First-principles data

ZrLi2F6 (P-31m) by r2SCAN0 -> calculated band gap 10.45 eV
Pb3CaCl8 (R-3m) by HSE06+D3 -> calculated band gap 3.71 eV
NiMgO2 (Fd-3m) by DFT-r2SCAN -> calculated band gap 2.69 eV
BaPb2PF11 (Cmmm) by DFT-HSE06 -> calculated band gap 6.48 eV
RuNiP (Pnma) by DFT-r2SCAN -> calculated band gap 0.00 eV
Pt3Si2S6 (R-3m) by DFT-HSE06 -> calculated band gap 2.80 eV
InCsCl3 (R-3) by DFT-HSE06 -> calculated band gap 2.20 eV [observed: InCsCl3 (charge-ordered distorted double perovskite, I4/m): optical gap 2.9 eV (300 K, optical absorbance in diamond anvil cell)]
InTeI (P2_1/c) by DFT-HSE06 -> calculated band gap 2.31 eV